r²SCAN run on MgH4O2Br2 in C2/m finished: density = 2.548 g/cm³, mean distance to the nearest neighbour = 1.397 Å, lattice constant a = 9.376 Å, lattice constant b = 8.633 Å, lattice constant c = 3.877 Å, β of the conventional cell = 113.9 °
SCAN run on Cu2GaBTe2Se2 in C2 (remark: doubtful: it includes the strain energy of another functional's geometry) finished: formation energy = -0.18 eV/atom
r²SCAN run on Sn2HgZn3Te6 in P3m1 finished: density = 5.641 g/cm³, mean distance to the nearest neighbour = 2.766 Å, lattice constant a = 4.408 Å, lattice constant c = 24.48 Å, mean distance from the Sn site to its 4 nearest neighbours = 3.108 Å
HSE06 run on Nb-Au compound Nb5Au in P4/mmm finished: volume = 17.8 Å³/atom
r²SCAN run on Rh2PdAuNi4Ge4 in I4mm, biaxially strained by -0.8% in the (001) plane finished: lowest optical phonon at the zone centre (negative if imaginary) = 65.02 cm⁻¹
PBEsol run on magnesium scandium gold silicide (MgScAu2Si2) in P-6m2 finished: volume = 17.2 Å³/atom
PBEsol+U run on lanthanum iron fluoride (LaFeF6) in Fm-3m, biaxially strained by -0.8% in the (110) plane finished: magnetic moment = 0.62 μB/atom
r²SCAN run on yttrium lutetium oxide (YLuO3) in Pnma, biaxially strained by +4.5% in the (001) plane, cell otherwise fixed finished: mean distance to the nearest neighbour = 2.226 Å, shortest distance from Y to its first shell of neighbours = 2.245 Å, longest distance from Y to its first shell of neighbours = 2.637 Å
r²SCAN+D3(BJ) run on GaSe in C2/m finished: volume = 25.1 Å³/atom [experiment: GaSe (P63/mmc): volume 24.13 Å³/atom (diffraction)]
rVV10 run on gray As in R-3m finished: volume = 23.9 Å³/atom [experiment: volume 21.33 Å³/atom (78 K, diffraction)]
TM run on MgAl2S4 in P-42m finished: formation energy = -1.22 eV/atom
SevenNet-l3i5+D3(BJ) (machine-learned potential) run on KH2I in Pmmn (remark: doubtful: it relaxed to a cell whose proportions differ from the given one's by over 8%; without LO-TO splitting) finished: highest zone-center phonon = 4210 cm-1
HSE06 run on zirconium titanium telluride (ZrTi2Te6) in P-31m finished: theoretical band gap = 0.00 eV
MACE-MPA-0 (machine-learned potential) run on Ir-Ga compound IrGa2 in Immm finished: bulk modulus = 117 GPa
SevenNet-0 (machine-learned potential) run on Zn-Ag compound ZnAg3 in Pmmm (remark: without LO-TO splitting) finished: highest zone-center phonon = 147 cm-1
PBEsol run on Al4AsSb3 in Pmm2 finished: transverse speed of sound in a polycrystal = 2.740 km/s, elastic Debye temperature = 300.8 K